DFT results

Calculations on the GeSi5 (010) surface [Imm2] (17.4 Å film, hydrogen-capped) with DFT-r2SCAN yield a calculated direct band gap of 1.031 eV.
With PBE+D3(BJ), we obtain for the Mg2SSe (11-20) surface [P3m1] (10.3 Å film) a calculated direct band gap of 2.876 eV.
With DFT (LDA), we obtain for α-SnO [P4/nmm] (remark: doubtful: the gap is so narrow that the bands may be crossed or inverted) a calculated direct band gap of 1.843 eV. Measurements on SnO (P4/nmm) find a smallest direct gap of 2.5 eV.
With DFT (LDA), we obtain for Sb2Se3 [Pnma] a calculated direct band gap of 0.748 eV. Measurements on it find a smallest direct gap of 1.17 eV (orthorhombic, 298 K).
With DFT-PBEsol, we obtain for the AlGaNP (010) surface [Cm] (3.5 Å film) a calculated direct band gap of 2.827 eV.
With HSE06@PBE, we obtain for the SrCsCl3 (110) surface [Cmcm] (4.1 Å film) a calculated direct band gap of 5.462 eV.
Calculations on a (11-20) film of MgSiAs2 (about 10 Å thick (on the ordered crystal's own axes)) with DFT-PBE yield a calculated direct band gap of 0.431 eV.
Calculations on the (11-20) surface of Sn2GeSeTe2 [P3m1] (8.7 Å film) with HSE06@PBE yield a calculated direct band gap of 1.152 eV.
Calculations on GaCsS2-mC16 with DFT-HSE06 yield a calculated direct band gap of 4.125 eV.
With DFT-r2SCAN, we obtain for GaAs a calculated direct band gap of 0.666 eV. When GaAs (F-43m) is measured, the band gap is 1.42 eV (zincblende, 297 K, earlier measurement quoted from literature).
Calculations on the (11-20) surface of Al2CS [R3m] (10.4 Å film) with DFT-HSE06 yield a calculated direct band gap of 1.746 eV.
With DFT-HSE06, we obtain for TiZrO4 [Pmn2_1] a calculated direct band gap of 5.061 eV. As measured, TiZrO4 (alloy, Pbcn) has a band gap of 3.65 eV (diffuse reflectance at room temperature).